First-principles data

PbFeC₂O₆ (R3̄m, No. 166) was studied in GGA-PBEsol, where its volume equals 11.6 Å³/atom.
Within PET-MAD-S 1.6 (machine-learned potential), ordered PtSi₀.₂₅Ge₀.₇₅ (Pmm2, No. 25) is found to have a volume of 20.1 Å³/atom.
IrSn₄ (P3₁21, No. 152) was studied in BEEF-vdW, where its volume equals 24.5 Å³/atom. When IrSn4 (I41/acd) is measured, the volume is 22.66 Å³/atom (diffraction).
Na3Ag3As2 (R-3m) (+2.4% uniaxial strain along [1-100]) was studied in PET-OMAD-S (machine-learned potential), where its volume equals 22.8 Å³/atom.
Pb₃TaTi₂O₉ (P3̄m1, No. 164) was studied in r²SCAN, where its volume equals 12.7 Å³/atom.
Cd4ZnO5 (R3m) was studied in r²SCAN, where its volume equals 15.5 Å³/atom.
YNiAlGa (Cmc2₁, No. 36) was studied in GGA-PBEsol, where its volume equals 17.0 Å³/atom.
YB₆ (Pm3̄m, No. 221) (+2% strain applied along the [111] axis) was studied in mBEEF, where its volume equals 9.8 Å³/atom.
Within GGA-PBEsol, Ba3Cr2O8 (R-3m) (+1.5% biaxial strain in the (10-10) plane) is found to have a volume of 15.4 Å³/atom. Experimentally, unstrained Ba3Cr2O8 (R-3m) has a volume of 15.74 Å³/atom (diffraction).
Fe₅In (P3̄m1, No. 164) was studied in GGA-PBEsol, where its volume equals 12.5 Å³/atom.
In3Al2Sb3As2 (Cm) was studied in r²SCAN, where its volume equals 29.8 Å³/atom.
Within r²SCAN, corundum-type Ti₂O₃ (R3̄c, No. 167) (-1.5% strain applied along the [11̄00] axis) is found to have a volume of 10.3 Å³/atom. In experiments on unstrained Ti2O3 (R-3c), the volume is 10.53 Å³/atom (diffraction).
Tl2MnF6 (P-3m1) was studied in r²SCAN, where its volume equals 15.6 Å³/atom.
CoPtPdNi (P2/m, No. 10) was studied in MACE-MPA-0 (machine-learned potential), where its volume equals 13.6 Å³/atom.
Hf₄ZrTiS₂Se₁₀ (P1, No. 1) (biaxial ε∥ = +3%, (001) plane) was studied in MACE-MPA-0+D3(BJ) (machine-learned potential), where its volume equals 24.3 Å³/atom.
Ba₃SrNi₄O₈ (Imm2, No. 44) (+0.5% strain applied along the [001] axis) was studied in rigid-ion Morse (force field) (remark: doubtful: it relaxed to a cell whose proportions differ from the given one's by over 8%), where its volume equals 16.8 Å³/atom.